Simulation summary

Task: estimate the PBEsol result for a 2D sheet of PtSSe (biaxial strain ε_∥ = +0.8%) (remark: doubtful).
Answer: ionization energy 5.62 eV

Q: What does GFN1-xTB (tight binding) give for ordered Si0.5Ge0.5 (No. 194)?
A: The density of states within about 0.2 eV of the Fermi level is 0.496 states/eV per atom, the mean Fermi velocity is 6.302 10⁵ m/s and the energy relative to the P3m1 structure is 368.8 meV/atom.

Q: What does PBEsol give for MnTi2Ca2O8 (No. 12) ((001) biaxial strain, ε_∥ = +2%, ε_⊥ = 0)?
A: The lowest optical phonon at the zone centre (negative if imaginary) is 56.39 cm⁻¹.

Q: What does PBEsol give for rock-salt TiN (Fm-3m)?
A: The volume is 9.3 Å³/atom.
Measurements on it find a volume of 9.51 Å³/atom (diffraction).